Computed values

At the r2SCAN+rVV10 level, Cmcm TiSi2(010) on R-3 BaSnF6(11-20) shows a shortest distance across of 1.90 Å and an interface dipole of -0.256 eV. At the r2SCAN with HSE06 band edges level, the GdSi/GaP(001) interface (remark: this method failed a lab check: a barrier's change between two contacts on one III–V crystal; this method failed a lab check: a barrier's change between two nitrides or other such compounds on Si or Ge; 4f levels left out) shows an electron barrier of 0.833 eV and a hole barrier of 1.40 eV. At the r2SCAN+rVV10 level, the monolayer WSe2/Mg(0001) interface shows a unrelaxed work of separation of 0.335 J/m², a spacing of 3.15 Å, a work function of the contact of 3.94 eV and a change of vacuum level on adding the sheet of 0.202 eV. At the r2SCAN with HSE06 band edges level, the Tl/InAs(001) interface (remark: this method failed a lab check: a barrier's change between two contacts on one III–V crystal; this method failed a lab check: a barrier's change between two nitrides or other such compounds on Si or Ge) shows an electron barrier of -0.182 eV and a hole barrier of 0.431 eV. According to r2SCAN+rVV10, a film of cubic Sr3SnO(100) on hexagonal NiSb(10-10) has a work of separation of 1.63 J/m², a shortest distance across of 3.14 Å and a contact potential of -1.80 eV. According to r2SCAN+rVV10, Fd-3m YNi2(100) on P63mc AlN(10-10) (remark: this method failed a lab check: work of separation) has a work of separation of 2.80 J/m². At the r2SCAN level, the (211) surface of MgZr3O in Pm-3m shows a surface energy of 1.62 J/m². At the r2SCAN level, orthorhombic DyTcB2 in Pnma, orthorhombic shows an energy of formation of -0.64 eV per atom. According to r2SCAN+rVV10 with HSE06 band edges, Pm-3m BaZrO3(100) on Fd-3m Co3O4(100) has a valence offset (film less substrate) of 0.786 eV and a conduction offset (film less substrate) of 2.26 eV. At the r2SCAN+rVV10 level, a film of cubic Fe(110) on perovskite YScO3(001) shows a shortest distance across of 2.04 Å and an interface dipole of 2.56 eV. At the r2SCAN+rVV10 with HSE06 band edges level, the fcc Au(100)/orthorhombic PbZrO3(001) interface (remark: this method failed a lab check: a barrier's change between two metals on one substrate) shows an electron barrier of 1.53 eV and a hole barrier of 2.00 eV. At the r2SCAN+rVV10 level, a film of fcc Pt(110) on α-Mg3Sb2(10-11) (remark: this method failed a lab check: work of separation) shows a work of separation of 3.12 J/m². According to HSE06 + spin-orbit coupling, the Ga0.8125Al0.1875N/Ga0.5Al0.5N heterojunction, pseudomorphic on Ga0.8125Al0.1875N(10−10) has an electron barrier from the first layer into the second of 0.325 eV, a calculated first layer's gap of 3.62 eV and a calculated second layer's gap of 4.11 eV. According to r2SCAN+rVV10, a film of orthorhombic Ca2SnO4(010) on cubic CeO2(111) has a work of separation of 1.52 J/m², a shortest distance across of 2.07 Å and an interface dipole of 0.853 eV. According to r2SCAN+rVV10 with HSE06 band edges, monoclinic SrGeO3(10-1) covered by SiO2(001) [P41212] has a valence offset (film less substrate) of -1.20 eV and a conduction offset (film less substrate) of 1.09 eV. At the r2SCAN+rVV10 level, a film of tetragonal Hf3Si2(111) on hexagonal AlN(10-10) shows a shortest distance across of 2.16 Å and an interface dipole of 0.590 eV. At the dielectric-dependent PBE0 level, amorphous Al0.8Sc0.2O1.5 deposited on 4H-SiC (remark: a learned potential made the glass) shows a calculated insulator gap of 6.98 eV. At the PBEsol level, tetragonal CaCu2O4 in I41/a, tetragonal shows a net moment of 0.00 μB per atom. At the r2SCAN+rVV10 level, a film of trigonal ZrS2(0001) on trigonal GaPO4(0001) shows a work of separation of 0.322 J/m², a shortest distance across of 2.49 Å and an interface dipole of -1.14 eV. At the r2SCAN+rVV10 level, Ce(001) on Sr-ended SrZrO3(101) (orthorhombic perovskite structure) shows a spacing of 2.72 Å. According to r2SCAN+rVV10, a film of hexagonal Ti(10-10) on trirutile ZnSb2O6(101) (remark: this method failed a lab check: work of separation) has a work of separation of 5.61 J/m². At the r2SCAN level, orthorhombic CoNi in Pbcm, orthorhombic shows a largest atomic moment of 1.98 μB, a magnetisation of 1.41 T, a size of the spin polarisation at Fermi level of 70 % and a lead of parallel spins over the best other order of 68 meV per magnetic atom. As measured, CoNi (alloy, Fm-3m) has a saturation moment per atom of 1.235 μB (magnetic induction). As measured, CoNi (Fm-3m) has an ordered moment of 1.8 μB (for Co, neutron diffraction). At the r2SCAN+rVV10 level, Fd-3m LaPt2(110) on Fd-3m ZnAl2O4(110) (remark: this method failed a lab check: work of separation) shows a work of separation of 2.13 J/m². According to r2SCAN+rVV10 with HSE06 band edges, hexagonal MoS2(0001) covered by fluorite CaF2(111) has a valence offset (film less substrate) of -4.16 eV and a conduction offset (film less substrate) of 3.88 eV. At the r2SCAN+rVV10 with HSE06 band edges level, tetragonal BaTiO3(100) covered by rock-salt LiH(100) shows a valence offset (film less substrate) of 1.82 eV and a conduction offset (film less substrate) of 2.50 eV. At the r2SCAN+rVV10 with HSE06 band edges level, cubic PbS(100) covered by tetragonal MgF2(100) shows a valence offset (film less substrate) of -7.10 eV and a conduction offset (film less substrate) of 2.09 eV. According to r2SCAN+rVV10, Im-3m Mo(110) on P63/mmc WS2(0001) (remark: this method failed a lab check: work of separation) has a work of separation of 1.42 J/m². According to r2SCAN+rVV10, a film of cubic NaCl(110) on cubic BP(110) has a work of separation of 0.275 J/m², a shortest distance across of 1.98 Å and an interface dipole of -2.12 eV. At the r2SCAN level, zinc-blende ZnS in F-43m, cubic (face: (1 0 0)) shows a surface energy of the lowest termination of (100) of 0.79 J/m². At the HSE06 + spin-orbit coupling level, Ge/GaAs0.4375Sb0.5625 on In0.25Al0.125Ga0.625As(110) (remark: this method failed a lab check: barrier for electrons) shows an electron barrier from the first layer into the second of 0.372 eV. According to r2SCAN+rVV10 with HSE06 band edges, the bcc Mo(100)/cubic BaZrO3(100) interface (remark: this method failed a lab check: a barrier's change between two metals on one substrate) has an electron barrier of 0.936 eV and a hole barrier of 3.74 eV. According to r2SCAN+rVV10, a film of cubic NaCl(100) on PbFCl-type LaSF(001), lattice match 2 has a work of separation of 0.221 J/m², a shortest distance across of 3.02 Å and an interface dipole of -0.443 eV.